First-principles data

At the HISS level, HfZrV6Ge4 in Amm2 shows a calculated band gap Eg of 0.0 eV. According to r2SCAN+SOC, plutonium sesquioxide in P-3m1 has a net spin moment of 1.9 μB per atom. According to DFT (PBEsol), Zn2SSe in Cm (uniaxial strain ε = +0.5% along [100]) has a CBM effective mass of 0.13 m0. According to DFT (r2SCAN), Ti2CrN in P63/mmc has a cell parameter a of 2.944 Å, a length of lattice vector c of 13.65 Å, a crystal density of 5.241 g/cm3 and a ⟨dNN⟩ of 2.260 Å. At the PET-OMAD-S (machine-learned potential) level, Sc3ZrIr2Rh2 in P4mm (remark: without LO-TO splitting) shows a highest-frequency Γ mode without LO–TO splitting of 315 cm⁻¹. At the MACE-MPA-0 (machine-learned potential) level, stannite-type Cu2CdSnTe4 (uniaxial strain ε = +1.5% along [100]) shows a total energy per atom referenced to zero strain of 0.579 meV per atom and a σ (uniaxial, tension positive) of 0.404 GPa. At the PET-OMAD-S (machine-learned potential) level, PbHgSe2 in R-3m shows a B0 of 57 GPa. According to MACE-MPA-0 (machine-learned potential), Ca2CdO3 in P-3m1 (on the lattice of Ca2MgO3) has a B0 of 176 GPa. At the LDA (VWN) level, Ti3Sn in Pm-3m (in the unit cell of Sc3Sn) shows a net spin moment of 0.0 μB per atom. In experiments on C6H10INO2 (P-1), the volume is 10.57 Å³/atom (293 K, diffraction). According to HSE06+D3(BJ), C6H10INO2 in P-1 has a cell volume per atom of 10 Å3/atom. According to PET-OMat-S (machine-learned potential), SrNiRuSn2 in P4/nmm (remark: without LO-TO splitting) has a highest-frequency Γ mode without LO–TO splitting of 201 cm⁻¹. According to hybrid DFT (HSE06), Sc3HfZn4 in P4/mmm has a calculated band gap Eg of 0.0 eV.